DFT results

r2SCAN+D4 gives Ge2Si3As (space group R-3m) a B$_0$ of 54 GPa.
r2SCAN+rVV10 predicts that orthorhombic Na$_3$SnBi$_2$ (space group Cmcm) has a B$_0$ of 33 GPa.
r2SCAN+D4 predicts that rhombohedral TiS$_2$ (titanium disulfide) (space group R$\bar{3}$m) has a B$_0$ of 37 GPa. As measured, TiS2 (P-3m1) has a bulk modulus of 45.9 GPa (by x-ray diffraction under pressure).
r2SCAN+rVV10 predicts that monoclinic TiSe$_3$ (titanium triselenide) (space group P2$_1$/m) has a B$_0$ of 39 GPa.